First-principles data

crystal & symmetry & system & method & remark & result & experiment \\
\hline
GaIn3PAs3 & Amm2 & - & DFT-PBE & - & cell parameter a 4.255 Å; b-axis length 8.524 Å; c lattice constant 12.06 Å & - \\
CdP2 & I4122 & - & PET-OMAD-S (machine-learned potential) & - & volume per atom 22 Å3/atom & CdP2 (Pna21): volume 23.07 Å³/atom (diffraction) \\
HfZrC2 & R-3m & (10-10) face, 5.7 Å film & DFT-PBEsol & - & E_surf 4.1 J m-2 & - \\
Rb3Bi & - & (0001) thin film, about 12 Å thick, with Cs for the outermost Rb & DFT-PBE & doubtful: the gap is so narrow that the bands may be crossed or inverted & calculated E_gap 0.1 eV & - \\
PdNiSi4 & R-3m & neutral antisite Pd on the Ni sublattice (Pd_Ni), 24-atom cell & DFT-PBE & - & mean density of states in a window of roughly ±0.4 eV centred on E_F 0.306 states/eV per atom & - \\
In3NAs2 & P3m1 & - & DFT-PBEsol & - & mean density of states in a window of roughly ±0.4 eV centred on E_F 0.131 states/eV per atom & - \\
Ni6Al7In2 & R3 & - & DFT (LDA) & - & mean density of states in a window of roughly ±0.4 eV centred on E_F 0.299 states/eV per atom & - \\
CdHgS2 & Pca21 & (100) face, 10.8 Å film & PET-OMat-S+D3(BJ) (machine-learned potential) & - & E_surf 0.4 J m-2 & - \\
orthorhombic ZnSb & Pbca & Te replacing Sb (Te_Sb), 1 in 16 & r2SCAN+D3(BJ)-ATM & doubtful: it includes the strain energy of another functional's geometry & substitution energy E_sub 0.3 eV & - \\
Mg7CdZn2S6Se4 & P1 & - & PET-OMat-S (machine-learned potential) & - & VRH shear modulus G 19.70 GPa; aggregate Young's modulus Y (VRH) 52.44 GPa; maximum zone-centre vibrational frequency of the computational cell 353.0 cm^-1; energy of mixing ΔE_mix (reference states: Cd4ZnS3Se2 and Mg4ZnS3Se2, both in space group Imm2) -2.400 meV/atom; Hill-averaged Poisson ratio 0.331; polycrystalline P-wave velocity 4.963 km s⁻¹ & - \\
CoNi2S4 & I41/amd & neutral Co interstitial, 28-atom cell, from the pure elements & DFT (LDA) & doubtful: it includes the strain energy of another functional's geometry & ΔE_f 0.0 eV & - \\
Sb2AsPO10 & C2 & - & DFT-PBE & - & average distance d_avg from P to the 4 nearest atoms 1.566 Å; average distance d_avg from As to the 4 nearest atoms 1.716 Å & - \\